CdZn3Se3Te (Imm2)
functional: HSE06 hybrid DFT
a: 8.369 angstrom
b: 8.388 angstrom
lattice parameter c: 11.84 angstrom
ρ: 5.380 g cm⁻³
mean distance to the closest neighbouring atom: 2.525 angstrom
average bond length from Se to its 4 closest atoms: 2.539 angstrom

tetragonal CaCoRuSi2 (I-4m2)
functional: r2SCAN meta-GGA
a: 4.026 angstrom
lattice parameter c: 9.818 angstrom

ScRh2Ni (P4/mmm), Fe substituting for Rh, 1 in 16
functional: r2SCAN meta-GGA
a: 3.893 angstrom
lattice parameter c: 3.706 angstrom
mean dopant–neighbour distance over the 12 closest atoms: 2.699 angstrom
volumetric strain based on volume per atom: 0.161 %

ZrNi2Si2 (I4/mmm), Sc substituting for Zr, 1 in 5
functional: r2SCAN meta-GGA
a: 3.759 angstrom
lattice parameter c: 9.617 angstrom
mean dopant–neighbour distance over the 16 closest atoms: 2.977 angstrom
volumetric strain based on volume per atom: 0.189 %

trigonal Al3AsPSb (P3m1)
functional: r2SCAN meta-GGA
a: 4.082 angstrom
lattice parameter c: 20.06 angstrom

tetragonal CoNi2W (I-4m2)
functional: r2SCAN meta-GGA
a: 3.585 angstrom
lattice parameter c: 7.151 angstrom

triclinic Al3Ru5Ti2 (P-1), Cd dopant on an Al site (CdAl) (site 1 of 2), on 1 of 9 sublattice sites
functional: r2SCAN meta-GGA
a: 3.058 angstrom
b: 6.749 angstrom
lattice parameter c: 6.747 angstrom
mean dopant–neighbour distance over the 8 closest atoms: 2.673 angstrom
volumetric strain based on volume per atom: 1.435 %

tetragonal ordered Sn0.125Ge0.25Si0.625 (P-42m), Bi dopant on a Sn site (BiSn), on 1 of 4 sublattice sites
functional: r2SCAN meta-GGA
a: 5.650 angstrom
lattice parameter c: 5.625 angstrom
mean dopant–neighbour distance over the 4 closest atoms: 2.647 angstrom
volumetric strain based on volume per atom: 0.393 %

A15 IrTi3, Li dopant on a Ti site (LiTi), on 1 of 24 sublattice sites
functional: r2SCAN meta-GGA
a: 4.987 angstrom
mean dopant–neighbour distance over the 14 closest atoms: 2.895 angstrom
volumetric strain based on volume per atom: -0.545 %

Zr5Si3 (Fmmm)
functional: r2SCAN meta-GGA
a: 9.897 angstrom
b: 9.900 angstrom
lattice parameter c: 12.48 angstrom

BaLaPd2Sb2 (P-3m1), P substituting for Sb, 1 in 8
functional: r2SCAN meta-GGA
a: 4.564 angstrom
lattice parameter c: 9.075 angstrom
mean dopant–neighbour distance over the 3 closest atoms: 2.443 angstrom
volumetric strain based on volume per atom: -2.213 %

monoclinic ordered W0.2Mo0.8S1.6Se0.4 (Cm)
functional: r²SCAN+D3(BJ)
a: 5.537 angstrom
b: 3.197 angstrom
lattice parameter c: 31.18 angstrom

orthorhombic PdSiTi (Pnma), Al dopant on a Si site (AlSi), on 1 of 8 sublattice sites
functional: r2SCAN meta-GGA
a: 6.345 angstrom
b: 3.779 angstrom
lattice parameter c: 7.419 angstrom
mean dopant–neighbour distance over the 9 closest atoms: 2.623 angstrom
volumetric strain based on volume per atom: 0.839 %

orthorhombic Cs2H2Pd (Pnnm)
functional: HSE06 hybrid DFT
a: 7.068 angstrom
b: 8.560 angstrom
lattice parameter c: 5.531 angstrom
ρ: 3.714 g cm⁻³
mean distance to the closest neighbouring atom: 2.240 angstrom
separation of the closest pair of atoms: 1.685 angstrom

orthorhombic GaRhZr (Amm2)
functional: r2SCAN meta-GGA
a: 3.069 angstrom
b: 4.359 angstrom
lattice parameter c: 7.555 angstrom
ρ: 8.671 g cm⁻³
mean distance to the closest neighbouring atom: 2.660 angstrom
average bond length from Ga to its 3 closest atoms: 2.517 angstrom

thortveitite-type As2Mn2O7
functional: HSE06 hybrid DFT
remark: not the ground state
a: 6.760 angstrom
b: 8.798 angstrom
lattice parameter c: 4.833 angstrom
ρ: 4.407 g cm⁻³
mean distance to the closest neighbouring atom: 1.759 angstrom
conventional-cell β: 102.9 degrees
measured: a = 6.745, b = 8.756, c = 4.8 Å (295 K, X-ray diffraction, on the paper's own axes)